Ni3TeO6 (R3): calculated and measured properties

Volume
- calculated, r2SCAN+rVV10: 10.24 Å³/atom
- calculated, BLYP: 11.08 Å³/atom
- calculated, vdW-DF-cx: 10.3 Å³/atom
- calculated, CHGNet 0.3.0 (machine-learned potential): 10.75 Å³/atom
- calculated, DFT (r2SCAN): 10.34 Å³/atom
- calculated, DFT (PBEsol): 10.19 Å³/atom
- calculated, DFT (LDA): 9.83 Å³/atom
- calculated, revTPSS: 10.39 Å³/atom
- calculated, MS2: 10.32 Å³/atom
- calculated, DFT (PBE): 10.67 Å³/atom
- calculated, hybrid DFT (HSE06): 10.38 Å³/atom
- calculated, r2SCAN0: 10.21 Å³/atom
- calculated, optB86b-vdW: 10.43 Å³/atom
- calculated, PBE0: 10.37 Å³/atom
- experiment: 10.34 Å³/atom (diffraction)
- experiment: 10.37 Å³/atom (292 K, diffraction)

Formation energy
- calculated, r2SCAN+U, corrected for spin-orbit coupling: -1.256 eV/atom
- calculated, hybrid DFT (HSE06): -1.317 eV/atom
- calculated, DFT (r2SCAN): -1.175 eV/atom
- calculated, DFT (PBEsol): -0.861 eV/atom
- calculated, DFT (LDA): -1.02 eV/atom
- calculated, rVV10: -0.976 eV/atom
- calculated, PBE0: -1.331 eV/atom
- calculated, LAK: -1.374 eV/atom
- calculated, r2SCAN0: -1.608 eV/atom
- calculated, HSEsol: -1.354 eV/atom
- calculated, r2SCAN+U: -1.264 eV/atom
- calculated, r2SCAN+D4: -1.221 eV/atom
- calculated, DFT (PBE): -0.798 eV/atom
- calculated, RPBE: -0.652 eV/atom
- experiment: -1265 kJ/mol, or -1.311 eV/atom (formation enthalpy, powder, 298 K, transpiration vapour pressure)

Curie-Weiss temperature
- calculated, r2SCAN+U: -31 K
- experiment: -49 K (from the magnetic susceptibility)